First-principles data

| Crystal | Space group | Case | Method | Remark | Cell volume per atom [A^3/atom] | expt. |
|---|---|---|---|---|---|---|
| Ca2IrZnC | P4/mmm | at 15 GPa | DFT-r2SCAN | - | 17.1 | - |
| monoclinic Al4SiO8 | C2/m, monoclinic | (001) biaxial strain, ε = -1.2% | PET-OMat-S+D3(BJ) (machine-learned potential) | - | 9.4 | - |
| cubic CuCr2Se4 | Fd-3m, cubic | - | PET-OMat-S (machine-learned potential) | - | 20.1 | volume = 19.72 Å³/atom (293 K, diffraction) |
| monoclinic LiO2I | C2/c, monoclinic | - | DFT-PBEsol | - | 13.6 | - |
| tetragonal BaLaCoRuO6 | I-4, tetragonal | - | MACE-MPA-0 (machine-learned potential) | - | 13.1 | - |
| Ag3In5 | Cm | - | PET-MAD-S 1.6 (machine-learned potential) | - | 22.1 | - |
| hexagonal Ba2PtCuSb2 | P-6m2, hexagonal | (0001) biaxial strain, ε = -1.5% | MACE-MPA-0 (machine-learned potential) | - | 29.3 | - |
| Cd3Zn5S6Se2 | P3m1 | - | DFT-r2SCAN | - | 22.4 | - |
| tetragonal CaRuO4 | I41/amd, tetragonal | (001) biaxial strain, ε = -2% | DFT-r2SCAN | - | 14.4 | - |
| orthorhombic Pd2CuSn | Pmma, orthorhombic | - | DFT-r2SCAN | - | 15.4 | - |
| La3RuSn | Pm-3m | - | DFT-r2SCAN | - | 32.1 | - |
| CaAuAs | P-6m2 | -1.2% uniaxial strain along [1-100] | PBEsol+D3(BJ) | - | 21.1 | - |
| CaC2 | P-1 | - | DFT-PBEsol | - | 15.4 | volume = 16.32 Å³/atom (diffraction) |
| chalcopyrite AgAlS2 | - | (100) biaxial strain, ε = -1% | PET-OMat-S+D3(BJ) (machine-learned potential) | - | 20.7 | unstrained AgAlS2 (I-42d): volume = 20.80 Å³/atom (diffraction) |
| Ba2LaRuO6 | R-3 | +2% uniaxial strain along [0001] | DFT-PBEsol | - | 15.5 | unstrained Ba2LaRuO6 (P-1): volume = 15.59 Å³/atom (diffraction) |
| orthorhombic Nb8Pt | Fmmm, orthorhombic | - | DFT-PBEsol | - | 17.1 | - |
| Zr2Nb2AlGa | I4mm | - | DFT-PBEsol | - | 18.7 | - |
| tetragonal TaAgCu | P4/nmm, tetragonal | -1% [100] uniaxial strain | optB88-vdW | - | 16.0 | - |
| monoclinic In5GaN5As | Cm, monoclinic | (001) biaxial strain, ε = +1% | DFT-PBEsol | - | 16.6 | - |
| NaCuIn2Se4 | Ama2 | - | vdW-DF-C09 | - | 27.1 | - |
| SnPt3Te8 | C2/m | - | rev-vdW-DF2 | - | 26.5 | - |
| cubic Mn2GaS4 | Fd-3m, cubic | - | DFT-HSE06 | not the ground state | 19.3 | - |
| monoclinic Ag2CdSiS2Se2 | C2, monoclinic | (001) biaxial strain, ε = -1.6% | PET-MAD-S 1.6 (machine-learned potential) | - | 23.6 | - |
| orthorhombic Zr6AlCrO2 | Amm2, orthorhombic | external pressure of 4 GPa | DFT-HSE06 | - | 16.3 | - |